Calculated properties

compound	space group	case	functional	remark	calculated bandgap [eV]	measured
perfluoropentacene	#12	-	PBEsol+D3(BJ)	-	2.18	C22F14 (P21/c): band gap = 2.5 eV (film, 10 nm)
KTlO	C2/m	-	HSE	-	1.86	-
ClCs<sub>2</sub>CuI<sub>5</sub>Mn	#42	spin-parallel state	HSE	-	0.75	-
Ga8RuU2	P4/mmm, no. 123	+2.4% uniaxial strain along [001]	mBEEF	not the ground state	0.00	-
PrRuSi	#129	-	HSE	-	0.00	-
C4HN5	P21/c	at 2 GPa	r²SCAN+D3(BJ)	-	4.05	-
ordered Sr<sub>0.5</sub>Ca<sub>0.5</sub>F<sub>2</sub>	#123	-2% isotropic strain within the (001) plane	DD-RSH-CAM	-	13.17	-
ZrNbGaC	P-3m1	P3m1 order with 0% unlike pairs	GGA-PBEsol	-	0.00	-
C<sub>4</sub>H<sub>6</sub>O<sub>2</sub>Se<sub>2</sub>	#2	same cell size and shape as C<sub>4</sub>H<sub>6</sub>O<sub>2</sub>S<sub>2</sub>	RS-DDH+SOC	-	3.49	-
Ge<sub>3</sub>Si<sub>10</sub>Sn	#160	+2% isotropic strain within the (0001) plane	HSE	-	0.30	-
Ba<sub>2</sub>In<sub>7</sub>Pd	#115	-	r²SCAN	-	0.00	-
In6N4PAs	P3m1	+2% biaxial strain in the (0001) plane, other dimensions held	BLYP	-	0.00	-
C<sub>6</sub>N<sub>6</sub>Te<sub>3</sub>	#11	-	r²SCAN+D3(BJ)	-	0.49	-
scandium(III) sulfide	#70	under uniaxial strain of +0.8% in the [001] direction	LC-ωPBE	-	6.72	unstrained Sc2S3 (Fddd): band gap = 2.78 eV
tristrontium dibismuthide	#148	-	GGA-PBEsol	-	0.00	-
Ba<sub>3</sub>Bi<sub>2</sub>	#167	-	HSE	-	1.11	-
CrB-type manganese monoboride	-	+3% isotropic strain within the (001) plane	GGA-PBEsol	-	0.00	unstrained MnB (Pnma): band gap = 0 eV (a metal, no gap)
CuMn<sub>3</sub>Pt<sub>4</sub>	#123	-	HSE	not the ground state; doubtful: it relaxed to a cell whose proportions differ from the given one's by over 8%	0.00	-
NbIrSi	Pnma	on the lattice of ZrIrSi	optB88-vdW	-	0.00	-
LiH<sub>4</sub>PCO<sub>3</sub>	#14	+2.4% [010] uniaxial strain, lateral dimensions fixed	r²SCANh	-	7.28	-
GeSi<sub>5</sub>	#21	+3% (001) biaxial strain, out-of-plane dimension fixed	PBE0	-	1.52	-
Ag<sub>3</sub>Al<sub>4</sub>Ir<sub>6</sub>Rh<sub>3</sub>	#8	under an applied pressure of 2 GPa	r²SCAN	-	0.00	-
ordered Mg<sub>0.4</sub>Hg<sub>0.6</sub>S<sub>0.8</sub>Se<sub>0.2</sub>	#44	-	r²SCAN	-	0.94	-
gold(III) chloride	#14	under uniaxial strain of -1% in the [100] direction	HSEsol	-	2.52	-
Zn2SiSe4	I-42d	-	sX-LDA	-	1.96	-
C<sub>5</sub>H<sub>9</sub>NSe<sub>3</sub>S	#1	-	HSE06+D3	-	2.65	-
ordered Sn<sub>0.5</sub>Ge<sub>0.25</sub>Si<sub>0.25</sub>N	#82	-	r²SCAN	-	0.00	-
HfPo	#216	-	r²SCAN+SOC	-	0.00	-
CsSbTe<sub>2</sub>	#160	sheared by +2.4% between the [0001] and [11-20] axes	HSE	-	1.09	-
Ga<sub>2</sub>YZn<sub>2</sub>	#139	-	r²SCAN	-	0.00	-
Bi<sub>3</sub>Co<sub>2</sub>La<sub>9</sub>Ni	#164	under uniaxial strain of -2.4% in the [1-100] direction	r²SCAN	-	0.00	-
ordered Ga<sub>0.5</sub>Al<sub>0.5</sub>P<sub>0.5</sub>Sb<sub>0.5</sub>	#26	same cell size and shape as GaAlAsSb	HSE	-	0.80	-